We ran PET-OMat-S (machine-learned potential) on Zr2SrBaO6 (#25) (-1% uniaxial strain along [100]) and found that its volume is 14.8 Å^3/atom.
When In3Ga5P8 (Pm) is calculated with GGA-PBEsol, the volume is 21.9 Å^3/atom.
When Ti4LiNaO8 (#216) is calculated with MACE-MPA-0 (machine-learned potential), the volume is 11.3 Å^3/atom.
We ran PET-OMAD-S (machine-learned potential) on AlGa2PAs2 (#156) and found that its volume is 21.9 Å^3/atom.
We ran GGA-PBE on K2ClBr (#166) and found that its volume is 35.1 Å^3/atom.
We ran GGA-PBE on TiTaSi2 (R-3m) (+1% biaxial strain in the (0001) plane) and found that its volume is 16.8 Å^3/atom.
When NbCrTe2O10 (#75) is calculated with CHGNet 0.3.0 (machine-learned potential), the volume is 14.6 Å^3/atom.
We ran GGA-PBE on Co4ScSi (#187) and found that its volume is 13.0 Å^3/atom.
We ran MACE-MPA-0 (machine-learned potential) on Nb2TlCsO7 (#123) and found that its volume is 16.8 Å^3/atom.
We ran PET-OMat-S (machine-learned potential) on SnV3Nb3Ge (#25) (-2.4% uniaxial strain along [010]) and found that its volume is 16.4 Å^3/atom.
When TiMo (Pm-3m) is calculated with GGA-PBEsol, the volume is 15.3 Å^3/atom.
We ran GGA-PBEsol on Cr4S3Se3 (#146) (-0.8% uniaxial strain along [0001]) and found that its volume is 17.0 Å^3/atom.
We ran GGA-PBE on Mn6SnBi (P-6m2) (-3% biaxial strain in the (11-20) plane) and found that its volume is 13.9 Å^3/atom.
In experiments on LiI (Fm-3m) at ambient pressure, the volume is 27.00 Å³/atom (diffraction). When LiI (#225) (at 1 GPa) is calculated with r²SCAN+SOC, the volume is 26.1 Å^3/atom.
We ran GGA-PBEsol on BiMgLi (#129) and found that its volume is 22.7 Å^3/atom.
We ran Stillinger-Weber (force field) on Hg4SeTe3 (#160) (+0.5% uniaxial strain along [0001]) and found that its volume is 32.3 Å^3/atom.
Experimentally, InGaO3 (P63/mmc) has a volume of 11.42 Å³/atom (diffraction). We ran MACE-MPA-0 (machine-learned potential) on InGaO3 (#146) and found that its volume is 12.0 Å^3/atom.
We ran GGA-PBEsol on MoSnS4 (#74) and found that its volume is 21.8 Å^3/atom.
We ran GGA-PBE on Pt2AuAg (P2/m) (+0.75% biaxial strain in the (001) plane) and found that its volume is 16.7 Å^3/atom.
When Th2Sb2TeSe (#11) (at 3 GPa) is calculated with r²SCAN, the volume is 27.6 Å^3/atom.
When In2ScYN4 (#10) (+1% uniaxial strain along [100]) is calculated with MACE-MPA-0 (machine-learned potential), the volume is 13.1 Å^3/atom.
When Pb4Sb2S5Te2 (#166) (-1.6% uniaxial strain along [1-100]) is calculated with r²SCAN+rVV10, the volume is 27.6 Å^3/atom.
When Sn3SrBa2O9 (#65) is calculated with GGA-PBEsol, the volume is 13.9 Å^3/atom.
In experiments on SnCsF3 (P21/c), the volume is 22.72 Å³/atom (296 K, diffraction). We ran GGA-PBE on SnCsF3 (#221) and found that its volume is 22.5 Å^3/atom.